Calculated properties

## antiperovskite Lu3InN (space group No. 221)
GGA-PBEsol results
atomic volume: 19.7 Å^3/atom
measured: volume = 20.39 Å³/atom (diffraction)

## lithium borofluoride (LiBF4) (space group No. 82)
r²SCAN results
max. k_t²: 9.5 %
maximum longitudinal piezoelectric constant e33: 0.14 C/m²
largest thin-film transverse piezoelectric coefficient e31,f: 0.22 C/m²
maximum energy harvesting figure of merit e31,f²/ε: 2.0 GPa
dh: 0.0 pC/N

## Cu3TeS2 (space group No. 156)
r²SCAN results
atomic volume: 18.6 Å^3/atom

## TlLa2CuSe4 (space group No. 63), temperature: 300
Boltzmann equation in PET-MAD, on a structure that the potential relaxed and DFT didn't results
relative coherence contribution to the lattice thermal conductivity at 300 K (BTE, machine-learned potential): 24 %
4ph share of the total scattering rate of heat-carrying phonons at 300 K (phonon BTE with an ML potential): 24 %
κ-weighted median phonon MFP (MLIP, BTE, 300 K): 2.9 nm